Ba2Sr2Zr2SnPbO12 [P-4m2, no. 115]
functional: SCAN
remark: doubtful: it includes the strain energy of another functional's geometry
formation energy: -2.93 eV/atom

PbSnO2 [P4/nmm, no. 129], freestanding sheet, number of layers: 1
functional: PBE0@PBE
calculated band-gap energy: 4.17 eV

Ga3InN4 [Pmc21]
functional: DFT-PBE
mean atomic volume: 12.7 A^3/atom

ordered Cd0.5Zn0.5Se (11-20) surface [P3m1, no. 156], 4.2 Å thick
functional: HSE06@PBE
calculated band-gap energy: 3.22 eV
observed: bulk Cd0.5Zn0.5Se (alloy, F-43m): band gap 2.1 eV (experimental value quoted from Adachi's 2009 compilation)